Computed values

compound, space group, theory, calculated widest gap near the Fermi level [eV], calculated gap between filled and empty levels [eV], experiment
orthorhombic Ag2CdGeS4, No. 31, HSE06, 1.774, 1.774, Ag2CdGeS4 (Pna21): band gap = 2.32 eV (UV/vis/NIR diffuse reflectance)